DFT results

When PtHfCl6 (No. 149) (3 GPa) is calculated with PBE+D3(BJ), the D(E) averaged from about 0.2 eV below to about 0.2 eV above EF is 0.823 states/eV per atom.
We ran PW91 on WTa2ZrC4 (No. 65) ((010) biaxial strain, ε = +2%) and found that its D(E) averaged from about 0.2 eV below to about 0.2 eV above EF is 0.326 states/eV per atom.
We ran PBE on VNbTi2Si4 (No. 47) ((001) biaxial strain, ε = -3%) and found that its D(E) averaged from about 0.2 eV below to about 0.2 eV above EF is 0.606 states/eV per atom, its energy relative to the unstrained structure is 12.32 meV atom⁻¹ and its average in-plane normal stress (+ tensile, − compressive) is -4.657 GPa.
When D022 Ni3V (uniaxial strain ε = -0.5% along [001]) is calculated with LDA, the D(E) averaged from about 0.2 eV below to about 0.2 eV above EF is 0.655 states/eV per atom and the average Fermi velocity is 2.750 10⁵ m/s.
When Sn2Ag3Ni3 (No. 38) is calculated with PBEsol, the D(E) averaged from about 0.2 eV below to about 0.2 eV above EF is 0.562 states/eV per atom.
When CdMg2Bi2 (P-3m1) is calculated with LDA, the D(E) averaged from about 0.2 eV below to about 0.2 eV above EF is 0.306 states/eV per atom.
We ran LDA on B2 GaNi (No. 221) and found that its D(E) averaged from about 0.2 eV below to about 0.2 eV above EF is 0.409 states/eV per atom and its average Fermi velocity is 7.251 10⁵ m/s.
We ran PBEsol on PbSiGe2 (No. 156) ((11-20) biaxial strain, ε = -3%) and found that its D(E) averaged from about 0.2 eV below to about 0.2 eV above EF is 0.175 states/eV per atom, its energy relative to the unstrained structure is 14.29 meV atom⁻¹ and its average in-plane normal stress (+ tensile, − compressive) is -2.981 GPa.
We ran LDA on a free-standing 2D crystal of vanadium trichloride (in-plane εxx = εyy = +1.2%) and found that its D(E) averaged from about 0.2 eV below to about 0.2 eV above EF is 0.929 states/eV per atom, its spin polarization near the Fermi level is 100 % and its largest single-site spin moment (m_max) is 1.729 μB.
When ZnHf4Si (No. 97) (uniaxial strain ε = -1% along [110]) is calculated with PBE, the D(E) averaged from about 0.2 eV below to about 0.2 eV above EF is 1.024 states/eV per atom, the energy relative to the unstrained structure is 0.958 meV atom⁻¹ and the uniaxial stress σ (positive in tension) is -1.516 GPa.
When FeMnIn2O6 (No. 187) is calculated with PBE (remark: doubtful), the D(E) averaged from about 0.2 eV below to about 0.2 eV above EF is 0.128 states/eV per atom and the spin polarization near the Fermi level is -21.19 %.
We ran PBE on HfRhGe (P-62m) (at 6 GPa) and found that its D(E) averaged from about 0.2 eV below to about 0.2 eV above EF is 0.632 states/eV per atom.
When VTaS5 (No. 107) is calculated with r²SCAN, the D(E) averaged from about 0.2 eV below to about 0.2 eV above EF is 0.562 states/eV per atom.
We ran PBEsol on O'3-sodium nickelate (No. 12) ((001) biaxial strain, ε = -3.6%) and found that its D(E) averaged from about 0.2 eV below to about 0.2 eV above EF is 0.263 states/eV per atom, its average Fermi velocity is 1.438 10⁵ m/s, its spin polarization near the Fermi level is 92.57 %, its largest single-site spin moment (m_max) is 0.699 μB, its energy relative to the unstrained structure is 25.15 meV atom⁻¹ and its average in-plane normal stress (+ tensile, − compressive) is -11.76 GPa. In experiments on unstrained NaNiO2 (monoclinic Jahn-Teller distorted layered structure, C2/m), the ordered moment is 1 μB (powder, for Ni, neutron diffraction).
We ran SCAN on trichromium silicide (No. 223) and found that its D(E) averaged from about 0.2 eV below to about 0.2 eV above EF is 0.646 states/eV per atom.
We ran PBEsol on Pd5GaAs (P4/mmm) (-0.5% uniaxial strain along [110]) and found that its D(E) averaged from about 0.2 eV below to about 0.2 eV above EF is 0.123 states/eV per atom, its energy relative to the unstrained structure is 0.272 meV atom⁻¹ and its uniaxial stress σ (positive in tension) is -1.075 GPa.
When Ti2Nb2CN3 (No. 65) (uniaxial strain ε = -2.25% along [001]) is calculated with PW91, the D(E) averaged from about 0.2 eV below to about 0.2 eV above EF is 0.397 states/eV per atom.
When MoGeSi (No. 107) ((001) biaxial strain, ε = +1.5%) is calculated with LDA (remark: doubtful), the D(E) averaged from about 0.2 eV below to about 0.2 eV above EF is 0.111 states/eV per atom.
We ran PBEsol on Ni3Pd3FeMn (No. 115) ((001) biaxial strain, ε = +1%) and found that its D(E) averaged from about 0.2 eV below to about 0.2 eV above EF is 0.685 states/eV per atom, its spin polarization near the Fermi level is -40.75 %, its largest single-site spin moment (m_max) is 3.698 μB, its energy relative to the unstrained structure is 1.726 meV atom⁻¹ and its average in-plane normal stress (+ tensile, − compressive) is 2.283 GPa.
We ran LAK on PbSiCSn (No. 156) and found that its D(E) averaged from about 0.2 eV below to about 0.2 eV above EF is 0.310 states/eV per atom.
When ReW3 (No. 123) is calculated with LDA, the D(E) averaged from about 0.2 eV below to about 0.2 eV above EF is 0.662 states/eV per atom and the average Fermi velocity is 5.528 10⁵ m/s.
We ran LDA on NiCo2Si6 (No. 139) (uniaxial strain ε = +2% along [100]) and found that its D(E) averaged from about 0.2 eV below to about 0.2 eV above EF is 0.234 states/eV per atom, its energy relative to the unstrained structure is 3.697 meV atom⁻¹ and its uniaxial stress σ (positive in tension) is 4.630 GPa.
When Ga2NAs (No. 160) is calculated with r2SCAN+D3(BJ)-ATM, the D(E) averaged from about 0.2 eV below to about 0.2 eV above EF is 0.123 states/eV per atom.
When In2Ag (No. 139) (1 GPa) is calculated with PBE, the D(E) averaged from about 0.2 eV below to about 0.2 eV above EF is 0.431 states/eV per atom and the average Fermi velocity is 11.54 10⁵ m/s.